formula & space group & system & theory & V/N [Å³ per atom] & measured \\
\hline
defect chalcopyrite ZnGa2S4 & I-4 & -2% biaxial strain in the (001) plane & PBEsol & 20.2 & - \\
InAlSb2 & P3m1 & (0001) in-plane biaxial strain of -1.5% & PBEsol & 30.9 & - \\
WCu5 & P6322 & under an applied pressure of 12 GPa & EAM (force field) & 11.5 & - \\
tetragonal bismuth oxyiodide & - & - & MACE-MPA-0+D3(BJ) (machine-learned potential) & 24.0 & volume 24.16 Å³/atom (diffraction) \\